Simulation summary

- AlCl₃ (aluminium trichloride) in C2/m, monoclinic, +2% (001) biaxial strain: HSE06 calculated band gap 6.57 eV
- pyrochlore La2Ti2O7 in Fd-3m, +2% biaxial strain in the (001) plane, other dimensions held: r2SCAN calculated band gap 3.09 eV; vs measured: unstrained La2Ti2O7 (P21): optical gap 4.0 eV
- ordered Cd₀.₅Hg₀.₅S in P3m1, trigonal, +2% uniaxial deformation along [0001]: GW (G₀W₀@PBE) calculated band gap 0.67 eV
- Ba₂TiSnO₆ in P4/mmm, tetragonal: PBE0 calculated band gap 4.81 eV
- α-gallium mononitride: PBEsol0 calculated band gap 3.68 eV; vs measured: band gap 3.42 eV (wurtzite)
- InAl₂BP₄ in P3m1, trigonal, +1.5% strain along the [0001] axis, no transverse cell relaxation: HSE06@PBE calculated band gap 0.95 eV
- CuAu-ordered GaAlAs2 in P-4m2: PBE0@PBE calculated band gap 2.46 eV
- Ga3AlO6 in R3, +0.8% biaxial strain in the (0001) plane: HSE06@PBE calculated band gap 5.03 eV; vs measured: Al0.5Ga1.5O3 (alloy, monoclinic beta, C2/m): band gap 5.15 eV (film, XPS energy loss onset)